DFT results

TiHf2VO8 (C222) by DFT (r2SCAN) -> average volume per atom 12.6 Å3/atom
Ga4AlN2P3 (R3m), at a pressure of 10 GPa by DFT-PBEsol -> average volume per atom 15.0 Å3/atom
Y2Zr2Rh3 (R-3m) by DFT-PBEsol -> average volume per atom 20.6 Å3/atom
Cu8InSn2 (C2/m) by HSE03 -> average volume per atom 14.9 Å3/atom
Mg3BN3 (P4/mmm), (001) biaxial strain, ε = -1% by DFT (r2SCAN) -> average volume per atom 10.4 Å3/atom [lab value: unstrained Mg3BN3 (P63/mmc): volume 12.46 Å³/atom (diffraction)]
In2PbFeCl6 (R-3) by DFT-PBEsol -> average volume per atom 27.0 Å3/atom
Ti4CuAl (P4/mmm) by MACE-MPA-0 (machine-learned potential) -> average volume per atom 16.0 Å3/atom
Cu2Ga4S6IBr (P1), at a pressure of 4.5 GPa by hybrid DFT (HSE06) -> average volume per atom 20.7 Å3/atom
C20H16 (P-1), at a pressure of 3 GPa by rVV10 -> average volume per atom 7.9 Å3/atom [lab value: C20H16 (P-1) at ambient pressure: volume 9.36 Å³/atom (143 K, diffraction)]
Ca2SnO4 (Pbam), (100) biaxial strain, ε = +3% by rigid-ion Morse (force field) -> average volume per atom 13.7 Å3/atom [lab value: unstrained Ca2SnO4 (Pbam): volume 13.02 Å³/atom (diffraction)]
In7NAs6 (R3m), -0.8% biaxial strain in the (0001) plane by DFT (r2SCAN) -> average volume per atom 26.3 Å3/atom
YHf2Al4 (I4/mmm), (001) biaxial strain, ε = +0.8% by BEEF-vdW -> average volume per atom 20.5 Å3/atom
SnGeSe3 (P-31m) by rev-vdW-DF2 -> average volume per atom 26.0 Å3/atom
In3GaBSb5 (R3m), under uniaxial strain of -1% in the [0001] direction by DFT (r2SCAN) -> average volume per atom 30.4 Å3/atom
GdAgOSe (P4/nmm) by SevenNet-0 (machine-learned potential) -> average volume per atom 18.9 Å3/atom
Ce2Ni4InSi3 (P-4m2) by SevenNet-l3i5 (machine-learned potential) -> average volume per atom 16.3 Å3/atom
Fe8S4TeSe3 (I4mm), +3.6% uniaxial strain along [100] by rev-vdW-DF2 -> average volume per atom 17.6 Å3/atom
AgGaSe2 (P-4m2) by vdW-DF-cx -> average volume per atom 25.1 Å3/atom [lab value: AgGaSe2 (I-42d): volume 24.26 Å³/atom (diffraction)]
Ta3NbRu3Co (Amm2) by PET-OMat-S (machine-learned potential) -> average volume per atom 15.7 Å3/atom
BTe3O3F15 (P6_3/m), (0001) biaxial strain, ε = -1.5% by PET-OMAD-S+D3(BJ) (machine-learned potential) -> average volume per atom 14.8 Å3/atom [lab value: unstrained BTe3O3F15 (P63/m): volume 15.40 Å³/atom (diffraction)]
Pt2NiAl3 (P4/mmm) by PET-OMat-S (machine-learned potential) -> average volume per atom 13.8 Å3/atom
D019 Ni3Sn, under uniaxial strain of +3% in the [11-20] direction by DFT-PBEsol -> average volume per atom 12.6 Å3/atom [lab value: unstrained Ni3Sn (P63/mmc): volume 12.89 Å³/atom (diffraction)]
Fe7Ni2 (P-3m1) by PET-OMat-S (machine-learned potential) -> average volume per atom 11.5 Å3/atom
Zr3VGa2C2 (P-3m1) by DFT-PBEsol -> average volume per atom 15.4 Å3/atom